Computed values

formula	space group	case	measured	theory	calculated band gap [eV]
O3 Ru1 V1	R3c	-	-	revPBE	0.0
As1 In2 P1	R3m	(11-20) face, 4.3 Å film	-	r2SCAN	2.0
Ga2 Se1 Te1	P-3m1	2D form, 2 layers	GaTe0.5Se0.5 (alloy, monoclinic, C2/m): band gap 1.8 eV (nanostructure, photoluminescence)	HSE06@PBE	1.6
Se4 Sn1 Ti1	Imma	(110) face, 10.4 Å film	-	PBEsol	0.5
MnBi2Te4	R-3m	-	band gap 0.17 eV (single crystal, 30 K, infrared interband onset)	LAK	0.6
Al2PAs	R3m	-	-	PBEsol0	2.8
zinc-blende aluminum arsenide	F-43m	-	band gap 2.16 eV (298 K)	GW (G0W0@PBEsol)	1.9
Bi4 Ge1 Sn1 Te8	Cm	2D form, 1 layer	-	HSE06@PBE	0.5
chromium tribromide (CrBr3)	-	2D form	-	PBE	1.6
rhombohedral aluminum carbide	-	-	band gap 3.0 eV (approximate value)	HSE06	2.2
GeSb2Se2Te2	R3m	-	-	HSE06	0.5
BP	-	(110) film, about 11 Å thick, with N for the outermost P	-	PBE	0.4